Computed values

hexagonal Ta$_{2}$MnFe$_{3}$ [No. 194] by DFT-r2SCAN → largest atomic magnetic moment 2.60 Bohr magnetons, μ_0M_s 0.30 T, magnitude of the spin polarization at the Fermi level 1 %, energy advantage of parallel spin alignment over the best alternative arrangement -25 meV per magnetic atom
ScAl2CON [R-3m], (10-11) surface by DFT-r2SCAN → surface energy σ 2.0 J/m2
ZrB [R-3m] by DFT-r2SCAN → magnetization M 0.0 Bohr magnetons per atom
MgPtSn [F-43m] by DFT-r2SCAN → ΔE$_{f}$ -0.7 eV atom⁻¹
triclinic LiV$_{3}$O$_{3}$F$_{7}$ [No. 1] by r²SCAN+U (remark: the magnetic order is undecided) → magnetization M 0.0 Bohr magnetons per atom
columbite-type magnesium metavanadate by DFT-HSE06 → magnetization M 0.0 Bohr magnetons per atom
Sc6Co2Sn [Immm] by DFT-r2SCAN → density 4.63 g/cm3, energy above the convex hull of competing phases 17 meV/atom, cohesive energy 4.44 eV atom⁻¹, density of states at the Fermi energy 0.55 per eV per atom
trigonal CaBeSbH [No. 156] by the RPA on formation and cohesion (on r²SCAN's orbitals) → RPA cohesive energy 3.11 eV atom⁻¹, E$_{f}$ (RPA) -0.65 eV atom⁻¹
triclinic Li$_{2}$C$_{6}$H$_{4}$O$_{8}$S$_{2}$·4H$_{2}$O [No. 2] by r²SCAN+rVV10 → density 1.96 g/cm3, energy above the convex hull of competing phases 104 meV/atom, cohesive energy 4.48 eV atom⁻¹
cubic zirconium oxide [No. 225] by DFT-r2SCAN → calculated band gap 3.9 eV; vs lab value: band gap 5.8 eV (cubic fluorite, indirect)
tetragonal NaCdAs [No. 129] by r²SCAN+rVV10 → magnetization M 0.0 Bohr magnetons per atom
EuZnSi [P63/mmc], (11-24) surface by DFT-r2SCAN → WF 3.5 eV
rhombohedral MgHfO$_{3}$ (magnesium hafnate) [No. 161], start: r²SCAN by G0W0 from r²SCAN → lowest direct r2SCAN+G0W0 bandgap 7.77 eV, E$_{g}$,dir − E$_{g}$ (G0W0 on r2SCAN) 0.02 eV
Y2NiOs3 [P63/mmc] by DFT-r2SCAN → elastic shear modulus 68 GPa, Young's modulus of elasticity 183 GPa
tetragonal AgAu$_{7}$Al$_{2}$ [No. 139], (116) face by DFT-r2SCAN → surface energy σ 0.9 J/m2
B3 aluminium arsenide by AFQMC on cohesion (with the RPA's size correction) → E$_{coh}$ (AFQMC) 3.90 eV atom⁻¹, relative correlation contribution to the cohesive energy 40.5 %; vs lab value: cohesive energy 774 kJ/mol (zincblende, 298 K, atomization enthalpy from thermochemical data)
tetragonal Ti$_{4}$WBi$_{2}$ [No. 140] by DFT-r2SCAN (remark: the magnetic order is undecided) → magnetization M 0.0 Bohr magnetons per atom
Mg2SiO4 [Cmc21] by DFT-r2SCAN → compression modulus 190 GPa; vs lab value: Mg2SiO4 (Pnma): bulk modulus 127.3 GPa (298 K, isothermal)
orthorhombic BaMg$_{2}$Se$_{3}$ [No. 71] by r²SCAN+rVV10 → magnetization M 0.0 Bohr magnetons per atom
Cs2HgSnSe4 [I-42m] by DFT-r2SCAN → cell volume per atom 34 Å³/atom
monoclinic LuNiC$_{2}$ [No. 8] by DFT-r2SCAN → density 9.38 g/cm3, energy above the convex hull of competing phases -44 meV/atom, cohesive energy 6.47 eV atom⁻¹, density of states at the Fermi energy 0.12 per eV per atom
Li4Fe3GaO8 [R-3m], (0001) surface by DFT-r2SCAN → surface energy σ 1.1 J/m2
tetragonal HgBeSe$_{2}$ [No. 122] by DFT-r2SCAN → elastic shear modulus 29 GPa, Young's modulus of elasticity 76 GPa
palmierite-type barium orthovanadate by r²SCAN+rVV10 → density 5.25 g/cm3, energy above the convex hull of competing phases -151 meV/atom, cohesive energy 6.22 eV atom⁻¹; vs lab value: density 5.14 g/cm³ (hexagonal, 298 K)
A15 V3Si [Pm-3n], (210) surface by DFT-r2SCAN → WF 4.3 eV; vs lab value: V3Si (A15 (beta-tungsten structure), Pm-3n): work function 4.4 eV ((001) face, previous measurement quoted)
double perovskite strontium copper tellurate by DFT-r2SCAN → density 6.11 g/cm3, energy above the convex hull of competing phases -3 meV/atom, cohesive energy 4.71 eV atom⁻¹
GaAlSb2 [I-42d] by DFT-HSE06 → calculated direct band gap 1.57 eV
orthorhombic Co$_{2}$(PO$_{4}$)(OH) (cobalt hydroxide phosphate) [No. 58] by r²SCAN+U+rVV10 → ΔE$_{f}$ -1.8 eV atom⁻¹
tetragonal AgCuAl$_{2}$S$_{4}$ [No. 121] by DFT-HSE06 → calculated band gap 2.6 eV
tetragonal ZnIn$_{2}$SnP$_{4}$ [No. 121], (102) face by DFT-r2SCAN → surface energy σ 0.8 J/m2
β-Ge3N4 [P63/m] by DFT-r2SCAN → elastic shear modulus 88 GPa, Young's modulus of elasticity 230 GPa; vs lab value: Ge3N4 (Fd-3m): shear modulus 188 GPa (laser ultrasonics)
hexagonal LaNiPt$_{3}$B [No. 191] by DFT-r2SCAN → density 13.87 g/cm3, cohesive energy 6.07 eV atom⁻¹, density of states at the Fermi energy 0.37 per eV per atom